Calculated properties

When RhZrAs (P-62m) is calculated with PBEsol, the calculated band gap is 0.00 eV.
In experiments on bulk Ag2CdP2S6 (C2/c), the band gap is 2.49 eV (298 K, diffuse reflectance). When a sheet of Ag2CdP2S6 (C2/c) (2 layers) is calculated with HSE03, the calculated smallest direct gap is 2.843 eV.
We ran r²SCAN on In4Al2PAs5 (P1) and found that its ΔHf is -0.46 eV per atom.
When NiPt4Fe4 (I4/mmm) is calculated with r²SCAN, the ΔHf is -0.23 eV per atom.
When Vac_Rb× in AgScRb2F6 (R-3) (40-atom cell) is calculated with r²SCAN, the net spin magnetic moment per cell is 1 μB and the maximum spin magnetic moment on a single atom is 0.192 μB.
When a (010) film of Au4HfSc (about 9 Å thick ({100} on the underlying tetragonal axes), with Pt for the outermost Au) is calculated with GAM, the electronic density of states near the Fermi level (within about 0.2 eV) is 0.771 states/eV per atom.
We ran vdW-DF-C09 on the ZnNiCoTi(100) surface (I-4m2) (5.8 Å film) and found that its electronic density of states near the Fermi level (within about 0.2 eV) is 0.997 states/eV per atom.
When Ti_i× in TiAlCuS4 (Imma) (28-atom cell) is calculated with HSE06, the electronic density of states near the Fermi level (within about 0.4 eV) is 0.272 states/eV per atom.
We ran HSE06 on Si substituting for Sb in CdInSbTe (R3m) (1 in 7) and found that its calculated largest spacing between adjacent energy levels near the Fermi level is 0.752 eV and its calculated energy separation between the highest filled and lowest empty states is 0.000 eV.
We ran r²SCAN on a neutral Ir vacancy in NbIrCo4 (F-43m) (24-atom cell, from the pure elements) and found that its ΔEf is 3.38 eV.
We ran PBEsol on Nb substituting for Cr in CrNi6Sn (P4/mmm) (1 in 4) and found that its electronic density of states near the Fermi level (within about 0.4 eV) is 0.888 states/eV per atom, its spin polarisation of the electronic states near the Fermi level is 36.61 %, its net spin magnetic moment per cell is 6.175 μB and its maximum spin magnetic moment on a single atom is 1.839 μB.
We ran r²SCAN on the MoHf4Ge3(101) surface (I4/mcm) (11.7 Å film) and found that its surface formation energy is 1.92 J/m2.